DFT results

| crystal | space group | case | theory | remark | result | measured |
|---|---|---|---|---|---|---|
| CaRu3B2 | P6/mmm | - | r2SCAN | the magnetic order is undecided | magnetization M 0.27 μB per atom | - |
| Cs3Tl2Cl9 | P-3m1 | - | r²SCAN+rVV10 | - | density 4.41 g cm⁻³; energy relative to competing phases 15 meV per atom; energy of cohesion 2.98 eV/atom | - |
| LaPtGeSi2 | P4/nmm | - | r2SCAN | - | E_f -0.81 eV/atom | - |
| InOCl (indium oxychloride) | Pmmn | (001) slab | HSE06, with the vacuum from r²SCAN+rVV10 | - | IP (HSE06, most stable facet) 8.73 eV; EA (HSE06) 4.72 eV | - |
| YZr3Si4 | Pmmn | - | r2SCAN | - | volume per atom 18.6 Å³ per atom | - |
| cubic cesium lead bromide | Pm-3m | - | HSE06 | - | theoretical energy gap 2.14 eV | - |
| 40-µm-thick zinc-blende AlGaN2 drift layer with a doping concentration of 2×10¹⁵ cm⁻³ | - | - | VASP (mBJ) | - | breakdown voltage 10200 V; peak electric field at breakdown 3.37 MV/cm; common logarithm of the tunnelling current at the onset of breakdown -13.3 A/cm²; field strength for an electron impact ionisation rate of 10⁴ per cm 4.13 MV/cm | - |
| Cu2HgI4 (copper(I) tetraiodomercurate(II)) | P-42m | - | HSE06+D3 | - | magnetization M 0.00 μB per atom | - |
| LiLu2Pd | Fm-3m | (111) surface | r2SCAN | - | surface energy per unit area 1.04 J/m^2 | - |
| BaAg2S2 | P-3m1 | - | r2SCAN | - | volume per atom 24.1 Å³ per atom | volume 23.97 Å³/atom (diffraction) |
| AcAlN2 | P2_1/c | - | r²SCAN+rVV10 | - | density 7.55 g cm⁻³; energy of cohesion 5.84 eV/atom | - |
| LiTh4Sb2Te3 | R-3m | - | r²SCAN+rVV10 | - | density 8.35 g cm⁻³; energy relative to competing phases 29 meV per atom; energy of cohesion 5.20 eV/atom; electronic DOS g(EF) 0.66 per eV per atom | - |